At the HSE06 level, W₂Mo₂SSe₇ (No. 6) shows a calculated bandgap of 1.26 eV. At the vdW-DF-cx+U level, Li₂NiP₂O₇ (No. 74) shows a calculated bandgap of 2.59 eV. At the LDA (VWN) level, WZ indium monoarsenide ((0001)-plane biaxial strain: -1.5%) shows a calculated bandgap of 0.00 eV. When InAs (wurtzite, P63mc) is measured, the band gap is 0.48 eV (nanostructure, 10 K, polarized photocurrent spectroscopy). According to r2SCAN+D3(BJ), Hf₂ZrTiO₈ (No. 21) ((001)-plane biaxial strain: +2.4%) has a calculated bandgap of 3.46 eV. According to LDA, WTi₃O₈ (No. 12) ((010)-plane biaxial strain: +0.75%) has a calculated bandgap of 0.00 eV. At the PBEsol level, Pb₂ZrTiO₆ (lead zirconate titanate 50/50) (No. 25) (uniaxially strained by -4.5% along [010], zero transverse strain) shows a calculated bandgap of 2.22 eV. At the HSE06@PBE level, ZnO (F-43m) shows a calculated bandgap of 2.33 eV. Experimentally, ZnO (F-43m) has a band gap of 3.27 eV (zinc blende). At the rSCAN level, ordered Sn₁.₅Ge₀.₅C (No. 186) shows a calculated bandgap of 0.00 eV. At the PBEsol+D3(BJ) level, Ga₂AlAs₃ (No. 44) ((001)-plane biaxial strain: +2%) shows a calculated bandgap of 0.79 eV. According to PBEsol, Cu₂InScO₄ (No. 10) has a calculated bandgap of 1.37 eV. According to PBE0, LaTaO₄ (lanthanum orthotantalate) (No. 13) (uniaxially strained by +1% along [001], zero transverse strain) has a calculated bandgap of 6.28 eV. At the PBEsol level, BaSrHfZrO₆ (No. 47) (fixed BaCaHfZrO₆ cell) shows a calculated bandgap of 3.37 eV.